Calculated properties

Q: What does MACE-MPA-0 (machine-learned potential) give for Lu2ScAlO6 (R3)?
A: The atomic volume is 12 Å³ per atom.

Q: What does DFT-LDA give for InGaMgO4 (R3m)?
A: The atomic volume is 11 Å³ per atom.

Task: estimate the MACE-MPA-0+D3(BJ) (machine-learned potential) result for scheelite LuVO4.
Answer: atomic volume 11 Å³ per atom
In the lab, LuVO4 (I41/amd) shows a volume of 12.80 Å³/atom (298 K, diffraction).

Task: estimate the PET-MAD-S 1.6 (machine-learned potential) result for diamond cubic Si (Fd-3m).
Answer: atomic volume 20 Å³ per atom
As measured, it has a volume of 20.02 Å³/atom (298 K, diffraction).

Task: estimate the bond-order (force field) result for zinc-blende CdSe.
Answer: atomic volume 28 Å³ per atom
Experimentally, CdSe (P63mc) has a volume of 28.05 Å³/atom (diffraction).

Task: estimate the DFT (PBE) result for matlockite-type BaFCl (P4/nmm).
Answer: atomic volume 24 Å³ per atom
Experimentally, it has a volume of 23.25 Å³/atom (diffraction).

Q: What does MACE-MPA-0 (machine-learned potential) give for H2NiSO5 (C2/c)?
A: The atomic volume is 10 Å³ per atom.
Experiment gives it a volume of 9.50 Å³/atom (193 K, diffraction).

Task: estimate the DFT (PBEsol) result for PbCd2Sn2S5 (I4/mmm).
Answer: atomic volume 23 Å³ per atom

Task: estimate the DFT (PBEsol) result for Sc2Al3GaN6 (Cm).
Answer: atomic volume 10 Å³ per atom

Task: estimate the revPBE result for Li3TlTe2Se (P4/mmm).
Answer: atomic volume 31 Å³ per atom

Q: What does r2SCAN+D3(BJ) give for CdPSe3 (R-3)?
A: The atomic volume is 25 Å³ per atom.

Task: estimate the PET-OMat-S (machine-learned potential) result for Al3InP2AsSb (Pmm2).
Answer: atomic volume 25 Å³ per atom

Task: estimate the PET-OMAD-S (machine-learned potential) result for LiLaAg2 (P4/mmm).
Answer: atomic volume 23 Å³ per atom

Q: What does DFT (PBE) give for VTaO4 (Cmmm)?
A: The atomic volume is 11 Å³ per atom.

Task: estimate the PET-OMat-S (machine-learned potential) result for body-centered cubic K.
Answer: atomic volume 73 Å³ per atom
When it is measured, the volume is 72.23 Å³/atom (78 K, diffraction).

Q: What does MACE-MPA-0 (machine-learned potential) give for HfSnSe4 (Pc) (remark: doubtful: it relaxed to a cell whose proportions differ from the given one's by over 8%)?
A: The atomic volume is 24 Å³ per atom.

Task: estimate the DFT (PBEsol) result for PtRu3Ni2Si3 (Amm2).
Answer: atomic volume 12 Å³ per atom

Q: What does SevenNet-0 (machine-learned potential) give for geikielite (MgTiO3)?
A: The atomic volume is 11 Å³ per atom.
When it is measured, the volume is 10.26 Å³/atom (diffraction).

Task: estimate the PBE+D3(BJ) result for HfPtS4 (C2/m).
Answer: atomic volume 20 Å³ per atom

Task: estimate the MACE-MPA-0+D3(BJ) (machine-learned potential) result for cubic LaAlO3 (Pm-3m).
Answer: atomic volume 11 Å³ per atom
Measurements on LaAlO3 (Pm-3m) find a volume of 11.08 Å³/atom (diffraction).

Q: What does MACE-MPA-0 (machine-learned potential) give for SrBiO2I (Cmcm)?
A: The atomic volume is 24 Å³ per atom.
When it is measured, the volume is 22.80 Å³/atom (diffraction).

Task: estimate the r2SCAN+D3(BJ) result for In3GaSb4 (Amm2).
Answer: atomic volume 33 Å³ per atom

Task: estimate the PET-OMat-S (machine-learned potential) result for In4GaSb5 (Imm2).
Answer: atomic volume 35 Å³ per atom

Q: What does PET-OMAD-S (machine-learned potential) give for ordered MgS0.5Se0.5 (R3m)?
A: The atomic volume is 24 Å³ per atom.